Benchmark for Li3AuO3 (P42/mnm)

Density
- calculated, r²SCAN: 5.98 g/cm³
- calculated, HSEsol: 6.13 g/cm³
- calculated, GGA-PBE: 5.766 g/cm³
- calculated, r²SCAN+rVV10: 6.05 g/cm³
- expt.: 5.93 g/cm³ (powder, from unit cell)

Volume
- calculated, r²SCAN+rVV10: 10.42 Å³/atom
- calculated, SevenNet-0 (machine-learned potential): 11.11 Å³/atom
- calculated, HSEsol: 10.29 Å³/atom
- calculated, GGA-PBE: 10.93 Å³/atom
- calculated, r²SCAN: 10.55 Å³/atom
- calculated, the RPA on the volume (on PBEsol's orbitals): 10.66 Å³/atom
- calculated, LDA+U: 10.21 Å³/atom
- expt.: 10.60 Å³/atom (diffraction)

Lattice constant a
- calculated, GGA-PBE: 9.208 Å
- expt.: 9.111 Å (X-ray powder diffraction)